DFT results

LDA predicts that Ni substituting for Co (6-fold site) in Co9S8 [Fm-3m] (1 in 18) (remark: doubtful: it includes the strain energy of another functional's geometry) has an energy of substitution of 0.59 eV.
HSE06 predicts that monoclinic gallium aluminum arsenide GaAl5As6 [Cm] has a calculated largest energy gap near the Fermi level of 1.997 eV and a calculated ε(lowest unoccupied) − ε(highest occupied) of 1.997 eV.
PBEsol gives F substituting for Cl (site 1 of 2) in tetragonal Rb4HCl3 [P4/mmm] (1 of 12 replaced) an energy of substitution of -1.10 eV.
PBEsol predicts that B2 CuPd [Pm-3m] has a cell volume per atom of 13.0 A^3/atom. As measured, it has a volume of 13.34 Å³/atom (diffraction).
PBEsol gives L11 CuNi (11-20) [R-3m] (6.3 Å thick layer) an E_vac − E_F of 4.29 eV.
optB86b-vdW predicts that tetragonal tungsten germanide WGe2 (101) [I4/mmm] (9.3 Å thick layer) has an E_vac − E_F of 4.89 eV.
PBEsol predicts that trigonal Ga2NP [P3m1] has an average DOS within approximately ±0.2 eV of the Fermi level of 0.089 states/eV per atom.
PET-OMat-S (machine-learned potential) predicts that L12 FeCu3 [Pm-3m] (remark: not the ground state) has a cell volume per atom of 12.0 A^3/atom.